B3As2Sb in Imm2, (100) surface, 6.9 Å film / revPBE / IP: 5.0 eV
tetragonal Pt₂Si, neutral native Si interstitial, 24-site supercell, μ_Si at the Si-rich limit / PET-OMat-S (machine-learned potential) / E_f: 2.1 eV
Mo₂W₂S₅Se₃ in Cm, #8 / DFT (PBE) / calculated smallest direct gap: 1.542 eV
LaPb₂PO₆ in Fm3̄m, #225 / DFT (PBEsol) / enthalpy of formation: -2.0 eV per atom
WSeTe in P-3m1, sheet, 4 layers / PBE+D3(BJ) / IP: 4.1 eV
Nb₂Zr₂SrBa₂O₁₂ in R3̄m, #166 / DFT-LDA (remark: doubtful: it includes the strain energy of another functional's geometry) / ΔE_mix vs. R3̄m Sr₃Zr₂Nb₂O₁₂ and R3̄m Ba₃Zr₂Nb₂O₁₂: -1.928 meV/atom
GaIn₂Sb₃ in P3m1, #156, neutral vacant Sb site (next to 4 In), relative to the pure elements, supercell of 24 atoms / DFT (PBE) / E_f: 2.0 eV
GeCSi₆ in Pm, #6 / DFT (PBE) / average bond length from Ge to its 4 closest atoms: 2.314 Å / average bond length from C to its 4 closest atoms: 2.053 Å
SnRbCsI₆ in F4̄3m, #216 / PET-MAD-S 1.6 (machine-learned potential) / G_VRH: 4.20 GPa / aggregate Young's modulus Y (VRH): 11.12 GPa / highest phonon frequency at q = 0 for the cell used in the calculation: 158.2 cm^-1 / VRH Poisson's ratio: 0.322
ordered Sn₀.₅Ge₀.₅O₂ in Cmmm, #65 / optB88-vdW / V/N: 11 Å³ per atom
PtSTe in P3m1, I substituting for Te, 1 in 9 / DFT-LDA / average DOS within approximately ±0.4 eV of the Fermi level: 0.328 states/eV per atom
ordered PdAs₁.₅P₀.₅ in P1, #1 / DFT-LDA / theoretical density: 7.160 g/cm3 / average nearest-neighbour interatomic distance: 2.335 Å / lattice parameter along the a axis: 4.579 Å / lattice constant b: 4.599 Å / c: 5.996 Å / average bond length from As to its 4 closest atoms: 2.403 Å
AlInPAs (112̄0) surface in R3m, #160, 6.2 Å thick / RPBE+D3 (remark: doubtful: it includes the strain energy of another functional's geometry) / surface energy γ: 0.7 J/m²
AlGaNP (010) surface in Cm, #8, 7.0 Å thick / DFT (PBEsol) / electron affinity: 3.9 eV
GaSc₂N₃ in I4/mmm, #139 / HSE06 hybrid DFT / calculated band-gap energy: 1.5 eV
M'-TaYO₄ in P2/c, #13 / HSE06@PBE / calculated band-gap energy: 6.0 eV; vs experiment: optical gap = 5.1 eV (at an unstated temperature, from absorption and luminescence, on a powder)